Computed values

Calculations on LiCa3OsO6 [R-3c] with r²SCAN yield an average volume per atom of 12.1 Å³ per atom. In the lab, LiCa3OsO6 (R-3c) shows a volume of 12.17 Å³/atom (290 K, diffraction).
With r²SCAN, we obtain for triclinic EuBe<sub>3</sub>Al<sub>2</sub>O<sub>7</sub> [#1] a formation energy from the elements of -3.04 eV atom⁻¹.
Calculations on trigonal KBaCrF<sub>6</sub> [#156] with r²SCAN+U yield a ρ of 4.48 g/cm3.
With r²SCAN, we obtain for rhombohedral Y<sub>2</sub>Co<sub>3</sub>Ni [#166] a ρ of 7.38 g/cm3, an E<sub>coh</sub> per atom of 4.69 eV atom⁻¹ and a DOS at the Fermi level of 0.30 per eV per atom.
With r²SCAN+rVV10, we obtain for orthorhombic Cs<sub>2</sub>AgBi [#63] (species: O2) an energy liberated on incorporation of O<sub>2</sub> of 5.65 eV per molecule and a first-step O<sub>2</sub> uptake by mass of 4.1 %.
Calculations on cubic Ca<sub>2</sub>ZnH<sub>6</sub> [#225] with DD-r²SCANH with spin-orbit coupling yield a calculated bandgap energy of 2.21 eV.
With r²SCAN, we obtain for orthorhombic KCuHfS<sub>3</sub> [#63] (gap: HSE06, wavelength: 589, thickness: 500) a calculated Kane energy parameter of the lowest vertical band-to-band transition of 0.13 eV.
Calculations on hexagonal MgV<sub>6</sub>Sn<sub>6</sub> [#191] with r²SCAN yield a net magnetization of 0.00 Bohr magnetons per atom.